| Compound | Symmetry | System | Functional | Remark | Total magnetic moment per atom [Bohr magnetons per atom] | lab value |
|---|---|---|---|---|---|---|
| CoCuAl4O8 | F-43m | - | DFT-LDA | - | 0.24 | - |
| pyrochlore Lu2V2O7 | Fd-3m | at 2 GPa | vdW-DF2 | - | 0.18 | Lu2V2O7 (Fd-3m): net moment = 0.176 μB/atom (at 5 K, by magnetisation measurements, on a polycrystal) |
| Mg2In3MnS8 | R-3m | - | MGGAC | - | 0.29 | - |
| orthorhombic BaMn3O4 | Cmmm, No. 65 | - | DFT (PBEsol) | doubtful | 1.31 | - |
| NaCuCoTeSe | P3m1 | on the lattice of NaCuMnTeSe | DFT (PBEsol) | - | 0.49 | - |
| tetragonal Pd6NiBi | P4/mmm, No. 123 | ε_[001] = +1%, uniaxial | DFT-LDA | - | 0.12 | - |
| monoclinic Ru4Ir3RhCo2 | C2, No. 5 | - | r2SCAN meta-GGA | - | 0.32 | - |
| trigonal Mn3Si2Te6 (manganese silicon telluride) | P-31c, No. 163 | - | HSE06 hybrid DFT | not the ground state | 1.36 | - |
| tetragonal Cr3RuAl4 | P4/mmm, No. 123 | - | WC | - | 1.06 | - |
| triclinic RbCrSnSe4 | P1, No. 1 | P1 atomic arrangement with 56% mixed pairs | HSE06 hybrid DFT | - | 0.43 | - |
| NdGaO3 | Pnma | +1% biaxial strain in the (001) plane | LAK | - | 0.60 | - |
| trigonal Co2NiO3 | P-3m1, No. 164 | - | DFT (PBEsol) | not the ground state; doubtful | 0.96 | - |
| monoclinic InCrO2 | C2/m, No. 12 | -1.5% isotropic strain within the (010) plane | DFT (PBEsol) | - | 0.00 | - |
| monoclinic MnCO3 (manganese carbonate) | P2/c, No. 13 | ferromagnetic alignment | DFT (PBEsol) | - | 1.00 | - |
| VSSe | Cm | - | r²SCAN+D3(BJ) | - | 0.33 | - |
| C4H12Br4FeP | F-43m | +2% biaxial strain in the (001) plane, other dimensions held | rVV10 | - | 0.23 | - |
| tetragonal NiPt5Zn4 | P4/mmm, No. 123 | - | DFT-LDA | - | 0.08 | - |
| tetragonal Co2PdGeSi2 | P4/mmm, No. 123 | P = 12 GPa | DFT (PBEsol) | - | 0.15 | - |
| orthorhombic NiVO4 | Imma, No. 74 | - | DFT (PBEsol) | - | 0.00 | - |
| MnNi2 | C2/m | +1.5% uniaxial strain along [010] | r2SCAN meta-GGA | - | 0.00 | - |
| rhombohedral HfNbMoS6 | R3, No. 146 | - | DFT-LDA | not the ground state | 0.00 | - |
| monoclinic Cr3Pd7 | C2/m, No. 12 | ferromagnetic | r2SCAN meta-GGA | - | 1.08 | - |
| trigonal HfPtVS6 | P312, No. 149 | - | r²SCAN+rVV10 | - | 0.11 | - |
| tetragonal HfCo2NiGe2 | P-4m2, No. 115 | lattice fixed to that of HfPd2NiGe2 | DFT (PBEsol) | - | 0.19 | - |
| monoclinic Sr2FeNbO6 (strontium iron niobate) | C2/m, No. 12 | +2.4% axial strain along [010] at fixed cross-section | MS-PBEl | not the ground state | 0.20 | - |
| orthorhombic Ni3Co3Ga2 | Pmmm, No. 47 | +3.6% isotropic strain within the (001) plane | HSE06 hybrid DFT | doubtful: it relaxed to a cell whose proportions differ from the given one's by over 8% | 0.94 | - |
| orthorhombic NdBr3 (neodymium bromide) | Cmcm, No. 63 | - | B1WC | - | 0.75 | - |
| orthorhombic Mn2FeAl5 | Amm2, No. 38 | - | HSE06 hybrid DFT | - | 1.01 | - |
| tetragonal ScMnGe | P4/nmm, No. 129 | - | HSE06 hybrid DFT | - | 1.29 | - |
| tetragonal FeCo2PtN | P4/mmm, No. 123 | - | HSE06 hybrid DFT | - | 1.41 | - |
| orthorhombic Cu2CrSiSe4 | Pmn21, No. 31 | - | HSE06 hybrid DFT | - | 0.50 | - |
| Co4CuPt3 | Cm | - | r2SCAN meta-GGA | - | 1.13 | - |